Computed values

Compound	Symmetry	lab value	Theory	Remark	Result
CuCo2O4	P-1	-	r2SCAN+U	-	largest atomic moment 0.64 μB; magnetisation 0.00 T; lead of parallel spins over the best other order -36 meV per magnetic atom
AgRuTaO5	P3	-	r²SCAN	-	largest atomic moment 1.16 μB; magnetisation 0.23 T; lead of parallel spins over the best other order 1 meV per magnetic atom
Cu2NiTeO5	P-1	-	r2SCAN+U	-	largest atomic moment 1.68 μB; magnetisation 0.00 T; lead of parallel spins over the best other order -3.5 meV per magnetic atom
Mn2GaAl(AsO4)4	C2	-	r2SCANh	the magnetic order is undecided	largest atomic moment 3.20 μB; magnetisation 0.27 T; lead of parallel spins over the best other order 0.0 meV per magnetic atom
GeV2Se5	P-1	-	r2SCAN+rVV10	-	largest atomic moment 1.92 μB; magnetisation 0.27 T; size of the spin polarisation at Fermi level 99 %; lead of parallel spins over the best other order 10 meV per magnetic atom
Zr6AlGe	Cm	-	r²SCAN	the magnetic order is undecided	largest atomic moment 0.31 μB; magnetisation 0.01 T; lead of parallel spins over the best other order 0.0 meV per magnetic atom
Cu4MgO5	I4/m	-	r²SCAN	-	largest atomic moment 0.56 μB; magnetisation 0.00 T; lead of parallel spins over the best other order -92 meV per magnetic atom
BeMnF6	Imm2	-	r2SCAN+U	-	largest atomic moment 2.39 μB; magnetisation 0.00 T; lead of parallel spins over the best other order -1 meV per magnetic atom
CuCoIn2Se5	I-42d	-	r2SCAN+rVV10	-	largest atomic moment 2.18 μB; magnetisation 0.00 T; size of the spin polarisation at Fermi level 2 %; lead of parallel spins over the best other order -118 meV per magnetic atom
Li2NiFe2O5	P-1	-	r2SCAN+U	-	largest atomic moment 3.97 μB; magnetisation 1.28 T; lead of parallel spins over the best other order -44 meV per magnetic atom
Cu2O(SeO4)	C2/c	-	r2SCAN+U	-	largest atomic moment 0.69 μB; magnetisation 0.00 T; lead of parallel spins over the best other order -10 meV per magnetic atom
FeSc2GaO6	Pna21	-	r2SCAN+U	-	largest atomic moment 3.92 μB; magnetisation 0.00 T; lead of parallel spins over the best other order -2.1 meV per magnetic atom
kusachiite (Bi2CuO4)	-	ordered moment = 0.85 μB (for Cu, by neutron diffraction)	r2SCAN+U	-	largest atomic moment 0.65 μB; magnetisation 0.00 T; lead of parallel spins over the best other order -7 meV per magnetic atom
CuZn2FeTe4	I-42m	-	r2SCAN+rVV10	-	largest atomic moment 3.52 μB; magnetisation 0.00 T; lead of parallel spins over the best other order -120 meV per magnetic atom
Mn4Cu3Ga	P4/mmm	-	r²SCAN	-	largest atomic moment 3.75 μB; lead of parallel spins over the best other order -266 meV per magnetic atom
Sm2MnCo3Si4	P-4m2	-	r²SCAN	4f moments left out	largest atomic moment 2.99 μB; magnetisation 0.17 T; size of the spin polarisation at Fermi level 13 %; lead of parallel spins over the best other order 7 meV per magnetic atom
Sc2Mg3Co3	R-3m	-	r²SCAN	the magnetic order is undecided	largest atomic moment 1.75 μB; magnetisation 0.28 T; size of the spin polarisation at Fermi level 29 %; lead of parallel spins over the best other order 0.0 meV per magnetic atom
GeIr2O7	C2221	-	r²SCAN	-	largest atomic moment 0.56 μB; magnetisation 0.00 T; size of the spin polarisation at Fermi level 0.00 %; lead of parallel spins over the best other order -18 meV per magnetic atom
Ni2ZrGe	P63/mmc	-	r²SCAN	the magnetic order is undecided	largest atomic moment 0.12 μB; magnetisation 0.06 T; size of the spin polarisation at Fermi level 38 %; lead of parallel spins over the best other order 1 meV per magnetic atom
CuNiHfO4	Pc	-	r2SCAN+U	-	largest atomic moment 1.66 μB; magnetisation 0.03 T; lead of parallel spins over the best other order -87 meV per magnetic atom
Co2Ga3	P-3m1	-	r²SCAN	the magnetic order is undecided	largest atomic moment 0.71 μB; magnetisation 0.23 T; size of the spin polarisation at Fermi level 43 %; lead of parallel spins over the best other order 1 meV per magnetic atom
Cu3RuO4	C2/m	-	r²SCAN	the magnetic order is undecided	largest atomic moment 0.75 μB; magnetisation 0.00 T; size of the spin polarisation at Fermi level 0.00 %
FeNb2O7	P-1	-	r2SCAN+U+rVV10	-	largest atomic moment 3.99 μB; magnetisation 0.00 T; lead of parallel spins over the best other order -11 meV per magnetic atom
Ca3Ru	R-3m	-	r²SCAN	the magnetic order is undecided	largest atomic moment 0.04 μB; magnetisation 0.02 T; size of the spin polarisation at Fermi level 9 %